We ran r2SCAN+rVV10 on AuNaBr4 (space group I4/mcm) and found that its mass per unit volume is 5.24 g/cm^3, its decomposition energy (negative if stable) is 41 meV/atom and its cohesive energy (E_coh) is 2.51 eV/atom.
When YB2C (space group P42/mbc) is calculated with r2SCAN+rVV10, the cell volume per atom is 10.7 A^3/atom.
When ordered Ge0.875Si0.125 (space group P-43m) is calculated with r2SCAN+rVV10, the mass per unit volume is 5.01 g/cm^3, the decomposition energy (negative if stable) is 5 meV/atom and the cohesive energy (E_coh) is 4.15 eV/atom.
We ran r2SCAN meta-GGA on CoScP (space group Pnma) and found that its spin polarization of the current (negative for minority spin) is 20 %, its minimum plasma frequency over all directions is 1.55 eV, its maximum directional plasma frequency ωp,max is 1.79 eV, its ρλ figure of merit is 40.5 10⁻¹⁶ Ω m², its ρλ along the best axis is 35.2 10⁻¹⁶ Ω m² and its (ρλ)_max (worst axis) is 45.7 10⁻¹⁶ Ω m².
When HfLu2K2O6 (space group C2/m) (gap: HSE06, wavelength: 589, thickness: 500) is calculated with an independent-particle absorption spectrum (r2SCAN+rVV10, shifted to HSE06's gap), the Abbe number (νd) is 47.1.
We ran r2SCAN, of the electrons alone, at long wavelengths on Zn5CdSr3O9 (space group Cc) and found that its refractive index is 1.972 and its birefringence Δn is 0.026.
We ran r2SCAN meta-GGA on BeFe2Mn2B4 (space group Immm) and found that its formation energy from the elements is -0.29 eV/atom.
We ran r2SCAN+rVV10 on Ni2KTe2 (space group I4/mmm) (remark: the magnetic order is undecided) and found that its net magnetization is 0.00 μB/atom.
When Cu3AcCa2O6 (space group C2/m) is calculated with r2SCAN+rVV10, the net magnetization is 0.00 μB/atom.
When MoTa2Ti (space group Fm-3m) is calculated with r2SCAN+rVV10, the cell volume per atom is 16.9 A^3/atom.
When Ta2YH6 (space group I4/mmm) is calculated with GGA-PBEsol, the formation energy from the elements is -0.41 eV/atom.
Measurements on TiMgO3 (R-3) find a formation enthalpy of -1570 kJ/mol (298 K, Kubaschewski's thermochemical tables). We ran r2SCAN+U on orthorhombic perovskite TiMgO3 (space group Pnma) and found that its formation energy from the elements is -3.17 eV/atom.
When Y4C4I3 (space group C2/m) is calculated with r2SCAN+rVV10, the cell volume per atom is 22.7 A^3/atom.
When NO2PF6 (space group Cmmm) is calculated with BSE on r2SCAN, the N K-edge linear dichroism is 23.033 Mb and the energy of the first N K-edge peak below the conduction band minimum (BSE) is 9.5 eV.
We ran rev-vdW-DF2 on Ti3Sn4Ge2F24 (space group C2) and found that its cell volume per atom is 15.2 A^3/atom.
We ran r2SCAN+rVV10 on TlNaCl4 (space group I-42m) and found that its net magnetization is 0.00 μB/atom.